| Crystal | Symmetry | Case | Method | Mean atomic volume [Å3/atom] | experimental value |
|---|---|---|---|---|---|
| CaCu4In | F-43m | +3% biaxial strain in the (110) plane | DFT-r2SCAN | 16 | - |
| Ni3Ti-type TiPt3 | - | -1% biaxial strain in the (0001) plane | DFT-r2SCAN | 15 | unstrained TiPt3 (P-3m1): volume 14.61 Å³/atom (diffraction) |
| CClN | I4mm | at 4 GPa | r2SCAN+D3(BJ) | 18 | CClN (Pmmn) at ambient pressure: volume 21.63 Å³/atom (diffraction) |
| Sn4Ge2STe5 | P3m1 | - | DFT-r2SCAN | 30 | - |
| ScFeGe | I4/mmm | spins alternating (100) planes | DFT-PBEsol | 16 | - |
| MgScTi4Ni6 | I4/mmm | -2.4% uniaxial strain along [110] | MACE-MPA-0 (machine-learned potential) | 14 | - |
| Fe3Ni4Si | I4/mmm | - | DFT-r2SCAN | 11 | - |
| SnZnSe2 | P4/mmm | - | PET-OMAD-S (machine-learned potential) | 22 | - |